Nb6Mn6ZnGaSi4 (space group P3, #143) | r2SCAN | mean atomic volume: 14.9 Å^3/atom
P2O5 (space group P21/m, #11) | r2SCAN+rVV10 | mean atomic volume: 11.8 Å^3/atom [measured: P2O5 (Pnma): volume = 11.69 Å³/atom (diffraction)]
MnGaSi (space group I4/mmm, #139) | r2SCAN | mean atomic volume: 14.1 Å^3/atom
Fe3TaSe5 (space group P21/m, #11) | r2SCAN+rVV10 | mean atomic volume: 21.3 Å^3/atom
HfTeSe4 (space group Cmc21, #36) | r2SCAN+rVV10 | mean atomic volume: 27.7 Å^3/atom
ZnGa2GeAs4 (space group I-42m, #121) | r2SCAN | mean atomic volume: 22.6 Å^3/atom
MgPdInSb3 (space group Cm, #8) | r2SCAN+rVV10 | mean atomic volume: 25.7 Å^3/atom
BCN (space group P-3m1) | r2SCAN | mean atomic volume: 5.9 Å^3/atom
Cu4SnO4 (space group Pcca, #54) | r2SCAN+rVV10 | mean atomic volume: 12.3 Å^3/atom
Ca3Y2P4 (space group C2/c, #15) | r2SCAN | mean atomic volume: 25.3 Å^3/atom
La3CuS5 (space group P63/mcm, #193) | rev-vdW-DF2 | mean atomic volume: 22.1 Å^3/atom
SnVF4 (space group Pc, #7) | r2SCAN+U+rVV10 | mean atomic volume: 14.4 Å^3/atom
TiSi3 (space group Pmma) | r2SCAN | mean atomic volume: 15.6 Å^3/atom
TaO2(NO3) (space group Cmce, #64) | r2SCAN+rVV10 | mean atomic volume: 12.6 Å^3/atom
HfVCrC (space group P4/nmm, #129) | r2SCAN | mean atomic volume: 13.4 Å^3/atom
In2MoO3 (space group P3) | r2SCAN | mean atomic volume: 15.2 Å^3/atom